First-principles data

When hexagonal La2O2S (P-3m1) is calculated with optB88-vdW, the energy of formation is -3.41 eV/atom. Experimentally, it has a formation enthalpy of -1724 kJ/mol (powder, average of compiled experimental values). We ran PBEsol on lithium metagermanate (Li2GeO3) (Cmc21) and found that its energy of formation is -2.02 eV/atom. We ran r2SCAN+D4 on zircon (ZrSiO4) and found that its energy of formation is -3.47 eV/atom. In the lab, it shows a formation enthalpy of -2033.4 kJ/mol (zircon). When KIn(TeO3)2 (Pnma) is calculated with SCAN, the energy of formation is -1.51 eV/atom. We ran r2SCAN on tetraberyllium boride (Be4B) (P4/nmm) and found that its energy of formation is -0.02 eV/atom. Measurements on Be4B (P4/nmm) find a formation enthalpy of -18.8 kcal/mol (298 K). We ran r2SCAN+rVV10 on rhombohedral vanadium trioxide and found that its energy of formation is -2.70 eV/atom. Experiment gives it a formation enthalpy of -290 kcal/mol (298 K). We ran rVV10 on B27 titanium monosilicide and found that its energy of formation is -0.66 eV/atom. As measured, it has a formation enthalpy of -143 kJ/mol (mass spectrometry). We ran revTPSS on H-phase Ti2AlN and found that its energy of formation is -1.23 eV/atom. When Cr3Si-type Mo3Al is calculated with HSEsol, the energy of formation is -0.25 eV/atom. When yttrium(III) chloride (YCl3) (C2/m) is calculated with B3LYP (remark: it relaxed far from the starting structure), the energy of formation is -2.61 eV/atom. In the lab, YCl3 (C2/m) shows a formation enthalpy of -935.9 kJ/mol (298 K). We ran revTPSS on B2 RhGa and found that its energy of formation is -0.77 eV/atom. In the lab, it shows a formation enthalpy of -146 kJ/mol (give or take 0.024, by direct synthesis calorimetry). When IrSi3 (P63mc) is calculated with revTPSS, the energy of formation is 0.04 eV/atom. We ran r2SCAN+D3 on ytterbium(II) chloride (YbCl2) (Pbca) and found that its energy of formation is -2.69 eV/atom. In the lab, it shows a formation enthalpy of -191.1 kcal/mol (298 K). When orthorhombic dinickel silicide is calculated with revPBE+D3, the energy of formation is -0.69 eV/atom. When it is measured, the formation enthalpy is -132 kJ/mol, or -0.455 eV/atom (anti-PbCl2 type, low-temperature form, 298 K). When β-Na2S2 (P63/mmc) is calculated with r2SCAN, the energy of formation is -1.02 eV/atom. Experimentally, Na2S2 (P63/mmc) has a formation enthalpy of -398 kJ/mol, or -1.03 eV/atom (powder, 298.15 K, experimental value quoted from the National Bureau of Standards tables). We ran B3LYP on zincblende gallium(III) nitride (F-43m) and found that its energy of formation is -0.49 eV/atom. In the lab, GaN (P63mc) shows a formation enthalpy of -130 kJ/mol (a quantity whose measured values have been debated). When CeAl2 (Fd-3m) is calculated with PBE+D3, the energy of formation is -0.43 eV/atom. In experiments on it, the formation enthalpy is -42 kcal/mol, or -0.607 eV/atom (298 K). When Cu2MnAl Heusler alloy (Fm-3m) is calculated with PBEsol, the energy of formation is -0.08 eV/atom. When HfPtSn (F-43m) is calculated with OFR2, the energy of formation is -1.04 eV/atom. When PbCu2O2 (C2/c) is calculated with r2SCAN, the energy of formation is -0.78 eV/atom. When niobium triselenide (NbSe3) (P21/m) is calculated with optB86b-vdW, the energy of formation is -0.71 eV/atom. We ran vdW-DF-cx on Ga4SnS7 (Pc) and found that its energy of formation is -0.68 eV/atom. We ran r2SCAN+D4 on MgNb2O6 (Pbcn) and found that its energy of formation is -3.04 eV/atom. Measurements on it find a formation enthalpy of -2.966 eV/atom (powder, DSC heat of reaction of MgO with Nb2O5). When lutetium manganite (LuMnO3) (P63cm) is calculated with r2SCAN+rVV10, the energy of formation is -3.08 eV/atom. We ran r2SCAN+rVV10, corrected for spin-orbit coupling on alpha-VIr (Cmmm) and found that its energy of formation is -0.59 eV/atom. When alpha-BaZn2As2 (Pnma) is calculated with r2SCAN0, the energy of formation is -0.92 eV/atom. When aluminium bromide (AlBr3) (P21/c) is calculated with HSEsol (remark: it relaxed far from the starting structure), the energy of formation is -1.22 eV/atom. In the lab, AlBr3 (P21/c) shows a formation enthalpy of -526.2 kJ/mol, or -1.363 eV/atom (298 K). We ran vdW-DF3-opt2 on Na2Ti2As2O (I4/mmm) and found that its energy of formation is -1.32 eV/atom. We ran BEEF-vdW, with its ensemble's spread on ferric oxychloride (FeOCl) (Pmmn) and found that its energy of formation is -1.14 eV/atom. In the lab, FeOCl (Pmmn) shows a formation enthalpy of -99.1 kcal/mol (298 K). When chernovite (yttrium arsenate) is calculated with vdW-DF3-opt2, the energy of formation is -2.56 eV/atom. We ran RPBE on Fe2VSn (Fm-3m) and found that its energy of formation is 0.00 eV/atom. We ran HSEsol on C15 ScIr2 (Fd-3m) and found that its energy of formation is -0.81 eV/atom. Experiment gives it a formation enthalpy of -0.687 eV per atom (by direct synthesis calorimetry).